First-principles data

crystal  functional  compression modulus [GPa]  lab value
NaCl-type SnSe  DFT-LDA  60  SnSe (GeS-type orthorhombic (Phase I), Pnma): bulk modulus 39.8 GPa (powder, 300 K, EOS fit to synchrotron XRD P-V data)